Computed values

monoclinic Ge5 Si3 in Cm, #8, uniaxial [010] strain of -3%, laterally clamped | DFT (PBE) | calculated bandgap 0.00 eV
orthorhombic Au1 In3 P4 in Pmmm, #47 | RPBE | atomic volume 22.7 Å3/atom
Hg1 Pb1 Se2, two-dimensional structure | r2SCAN meta-GGA (remark: doubtful) | conduction band minimum below the vacuum level 5.50 eV
monoclinic Cu2 Mg5 O7 in C2/m, #12 | r2SCAN meta-GGA (remark: doubtful) | formation energy -2.29 eV/atom
CaSrTi2O6 in P4mm, +3% biaxial strain in the (001) plane, other dimensions held | rigid-ion Morse (force field) (remark: doubtful) | strain energy per atom 23.49 meV/atom | ⟨σ<sub>∥</sub>⟩ (tension positive) 9.842 GPa
rhombohedral F6 Mn1 W1 in R-3, #148, +0.8% (0001) biaxial strain | PW91 | calculated bandgap 0.00 eV
trigonal Cd1 S1 Se1 Zn1 in P3m1, #156 | DFT (PBE) | calculated direct band gap 0.686 eV; vs experiment: Cd0.5Zn0.5S0.5Se0.5 (wurtzite, P63mc): band gap = 2.43 eV (film, 300 K, optical transmission)
GeC in R-3m, on the lattice of SiC | PET-OMat-S (machine-learned potential) | elastic stiffness c44 123.7 GPa
α-SnO in P4/nmm, -2.25% biaxial strain in the (001) plane | PBE+D3(BJ) (remark: without LO-TO splitting) | highest phonon wavenumber at q = 0 (without LO–TO splitting) 488 1/cm
hexagonal As1 Fe1 Pt1 in P-62m, #189 | SevenNet-l3i5 (machine-learned potential) | lowest zone-center optical phonon frequency (negative if imaginary) -63.87 1/cm
cubic Ag1 Fe3 Mn4 O12 in Im-3, #204 | PBE+U | atomic volume 10.4 Å3/atom
FeNbTe4 in P2/m, at 3 GPa | r2SCAN+rVV10 | electronic DOS in a window of about ±0.2 eV centered on the Fermi energy 0.600 states/eV per atom | electron spin polarization in an energy window around E<sub>F</sub> 2.91 % | largest atomic spin magnetic moment 2.350 μB
rhombohedral Pb2 S1 Se1 in R-3m, #166, at p = 2 GPa | DFT (PBEsol) | lowest zone-center optical phonon frequency (negative if imaginary) 59.22 1/cm
orthorhombic Ba1 O9 Pb2 Zr3 in Amm2, #38 | DFT (PBEsol) | average electron effective mass 0.77 m_0
CdZnCl4 in C2/m | HSE06@PBE | calculated bandgap 4.96 eV
tetragonal Ag1 Al1 Sn1 in I4mm, #107 | MACE-MPA-0 (machine-learned potential) | atomic volume 20.8 Å3/atom
orthorhombic O5 Ti1 W1 in Amm2, #38 | RPBE | electronic DOS in a window of about ±0.2 eV centered on the Fermi energy 0.080 states/eV per atom
tetragonal Mo5 W1 in P4/mmm, #123, -0.8% [001] uniaxial strain | EAM (force field) | strain energy per atom 1.198 meV/atom | longitudinal stress in uniaxial tension (+) or compression (−) -3.033 GPa
SiC in P63/mmc | GFN1-xTB (tight binding) | orientationally averaged effective hole mass (harmonic average) 1.712 m_0; vs experiment: SiC (phase not stated): hole mass = 1 m_e (mean value)
rhombohedral C2 Fe1 Mn1 O6 in R-3, #148, -1.5% (0001) biaxial strain | PET-OMat-S (machine-learned potential) | strain energy per atom 3.276 meV/atom | ⟨σ<sub>∥</sub>⟩ (tension positive) -3.292 GPa
trigonal Al1 Ga2 N3 in P3m1, #156, biaxially strained by -1.5% in the (0001) plane, cell otherwise fixed | HSE06@PBE | calculated bandgap 3.86 eV; vs experiment: Al1 Ga2 N3 (alloy, P63mc): band gap = 4.09 eV (film, photoluminescence peak)
orthorhombic Al2 As2 Ga1 P1 in Imm2, #44 | DFT-LDA | atomic volume 21.6 Å3/atom
CaPbF4 in P4/mmm | DFT (PBE) | atomic volume 15.9 Å3/atom
Zn4WO7 in F-43m | DFT-LDA | ν<sub>H</sub> 0.401 | longitudinal wave speed c<sub>L</sub> in a polycrystal 6.011 km/s | transverse acoustic velocity v<sub>T</sub> in polycrystalline form 2.441 km/s | θ<sub>D</sub> from elastic constants 353.6 K
Cu2SiO3 in Cmc21 | DFT (PBE) (remark: without LO-TO splitting) | highest phonon wavenumber at q = 0 (without LO–TO splitting) 1007 1/cm
zinc-blende HfN | DFT (PBEsol) | formation energy -1.62 eV/atom; vs experiment: HfN (B1, Fm-3m): formation enthalpy = -88.2 kcal/mol (298 K)
rhombohedral Al2 C3 Zr5 in R-3m, #166 | DFT (PBEsol) (remark: without LO-TO splitting) | highest phonon wavenumber at q = 0 (without LO–TO splitting) 601 1/cm
cubic Cl6 Na2 Pt1 in Fm-3m, #225 | DFT (PBE) | atomic volume 25.7 Å3/atom
rhombohedral Ga1 In3 O6 in R32, #155, +0.75% (10-10) biaxial strain | PET-OMat-S (machine-learned potential) | strain energy per atom 1.064 meV/atom | ⟨σ<sub>∥</sub>⟩ (tension positive) 1.798 GPa
hexagonal Pt6 Si2 Sn1 in P-62m, #189 | DFT (PBEsol) | electronic DOS in a window of about ±0.2 eV centered on the Fermi energy 0.206 states/eV per atom
monoclinic Ge3 Ni3 Pt1 Si1 in Pm, #6 | PET-OMat-S (machine-learned potential) | lowest zone-center optical phonon frequency (negative if imaginary) 87.79 1/cm
brucite (MgH<sub>2</sub>O<sub>2</sub>) | DFT-LDA | atomic volume 7.4 Å3/atom; vs experiment: volume = 8.15 Å³/atom (diffraction)